Simulation summary

## K₄ZnP₂ in R-3m, No. 166, Eu-for-K substitution (10-fold site), 1 in every 16 substituted
r2SCAN results
remark: doubtful
M_tot per cell: 7.001 Bohr magnetons
largest local magnetic moment (spin contribution): 6.879 Bohr magnetons

## ordered K₁.₅Na₀.₅TeO₄ in P-3m1, No. 164
r2SCAN results
mean atomic volume: 17.3 Å³/atom

## MgZnO2 in P-4m2, neutral Mg vacancy, 32-atom cell
PBEsol results
M_tot per cell: 2 Bohr magnetons
largest local magnetic moment (spin contribution): 0.268 Bohr magnetons

## WSiGe in Cmmm, No. 65, (010)-oriented surface, thickness t = 8.0 Å
PBE results
D(E) averaged from about 0.2 eV below to about 0.2 eV above E_F: 0.454 states/eV per atom

## Tl2CdGeTe4 in I-42m, (100) surface, 12.5 Å film
PW91 results
electron affinity χ: 4.36 eV

## NbP (niobium phosphide) in I4₁md, No. 109
PBEsol results
lattice parameter along the a axis: 3.320 angstrom
lattice parameter c: 11.29 angstrom
mass per unit volume: 6.610 g/cm³
average nearest-neighbour interatomic distance: 2.519 angstrom
shortest nearest-neighbor distance: 2.519 angstrom
experiment: a = 3.332 Å, density 6.5 g/cm³ (tetragonal, 298 K)

## Li₂CdSiO₄ in Pmn2₁, No. 31
MACE-MPA-0 (machine-learned potential) results
mean atomic volume: 11.6 Å³/atom
experiment: Li2CdSiO4 (Pnma): volume 11.11 Å³/atom (diffraction)

## B1 cadmium oxide, (110)-oriented surface, thickness t = 10.0 Å
PBEsol results
γ_surf: 1.35 J/m²
experiment: CdO (Fm-3m): mean surface energy 0.5 J/m² (rough surface enthalpy from heat of dissolution of powder, heat of solution calorimetry)

## AlAs in C2/m
PET-OMAD-S (machine-learned potential) results
mean atomic volume: 23.8 Å³/atom
experiment: AlAs (F-43m): volume 22.67 Å³/atom (diffraction)

## ordered Mg₀.₂₅Zn₀.₇₅Te in Pmm2, No. 25, Sb-for-Zn substitution (site 2 of 2), 1 in every 12 substituted
PBEsol results
M_tot per cell: 1 Bohr magnetons
largest local magnetic moment (spin contribution): 0.247 Bohr magnetons

## α-calcium fluoride, (111)-oriented surface, thickness t = 9.4 Å
PBEsol results
theoretical electronic band gap: 6.78 eV
experiment: bulk CaF2 (Fm-3m): band gap 11.8 eV

## alpha-nickel(II) sulfide, (10-10)-oriented surface, thickness t = 6.0 Å
PBE results
γ_surf: 0.35 J/m²

## NiSi (nickel monosilicide), (001)-oriented film, roughly 11 Å in thickness, outermost Si sites occupied by Al
PBE results
E_vac − E_F: 3.96 eV

## Ni₂CuZn in Fm-3m, No. 225, (110)-oriented surface, thickness t = 4.0 Å
PBE results
average nearest-neighbour interatomic distance: 2.449 angstrom
slab thickness d between the centres of the outermost atoms: 2.544 angstrom
shortest nearest-neighbor distance: 2.443 angstrom

## Pb4SnSe5 in R-3m, (11-20) surface, 4.3 Å film
PBE results
valence band maximum below the vacuum level: 4.68 eV

## In₃Ga₄P₇ in P1, No. 1
PBEsol results
lattice parameter along the a axis: 3.970 angstrom
unit-cell edge length b: 6.880 angstrom
lattice parameter c: 11.96 angstrom